Computed values

## K2Cu8S7 (I-4m2)
r2SCAN results
energy above competing phases: 1 meV/atom
states at Fermi level: 0.62 per eV per atom

## cubic Rb₂NaRhF₆ (Fm3̄m)
r2SCAN results
energy of formation: -2.7 eV/atom

## FeB4 (Pnnm)
r2SCAN results
largest atomic moment: 0.13 μB
magnetisation: 0.06 T
size of the spin polarisation at Fermi level: 58 %
lead of parallel spins over the best other order: 2 meV per magnetic atom

## cubic ScHO (F4̄3m)
diffusion Monte Carlo on cohesion (with LDA's fixed nodes, against r2SCAN+rVV10) results
correction by diffusion Monte Carlo to the cohesive energy: -0.20 eV per atom
lowering of the cohesive energy by diffusion Monte Carlo: 0.20 eV per atom

## tetragonal HgZnGeS₄ (P4̄2c)
HSE06 results
energy of formation: -0.5 eV/atom

## rhombohedral K₄ZnAs₂ (R3̄m)
HSE06 results
computed least direct gap: 1.44 eV

## hexagonal LiIrB (P6₃/mmc)
r2SCAN results
volume: 14 Å³/atom
measured: LiIrB (Fddd): volume = 12.21 Å³/atom (diffraction)

## orthorhombic Sr₃AgFe₂O₈ (Pmm2)
r2SCAN results
density: 5.74 g/cm³
energy above competing phases: 37 meV/atom
cohesive energy: 4.96 eV/atom
states at Fermi level: 0.11 per eV per atom